Calculated properties

According to RPBE, ordered Al0.5Ga0.5As (space group P4/mmm) has a volume of 20 Å³ per atom. According to PET-OMat-S (machine-learned potential), HfSiO4 (space group I41/amd) has a volume of 11 Å³ per atom. When it is measured, the volume is 10.73 Å³/atom (diffraction). At the GGA-PBEsol level, GaBP2 (space group P3m1) shows a volume of 16 Å³ per atom. At the GGA-PBEsol level, Ta5NbO15 (space group P1) shows a volume of 13 Å³ per atom. According to GFN1-xTB (tight binding), ordered MoS1.25Se0.75 (space group Pm) (remark: doubtful: it relaxed to a cell whose proportions differ from the given one's by over 8%) has a volume of 19 Å³ per atom. At the GGA-PBEsol level, ordered Ta0.5Nb0.5N (space group Cmc21) shows a volume of 11 Å³ per atom. At the PET-OMat-S+D3(BJ) (machine-learned potential) level, HfZrO3Te (space group Pmm2) (remark: doubtful: it relaxed to a cell whose proportions differ from the given one's by over 8%) shows a volume of 17 Å³ per atom. According to GGA-PBEsol, ZrTa2Si6 (space group C222) has a volume of 15 Å³ per atom. At the PET-OMAD-S (machine-learned potential) level, Ti4CN3 (space group R-3m) shows a volume of 9 Å³ per atom. According to GGA-PBE, BaSrZrTiO6 (space group Pmmm) has a volume of 14 Å³ per atom. According to DFT-LDA, orthorhombic germanium(II) selenide has a volume of 22 Å³ per atom. In the lab, it shows a volume of 22.57 Å³/atom (diffraction). According to PET-OMat-S (machine-learned potential), corundum-type dititanium trioxide has a volume of 11 Å³ per atom. Experiment gives it a volume of 10.53 Å³/atom (diffraction).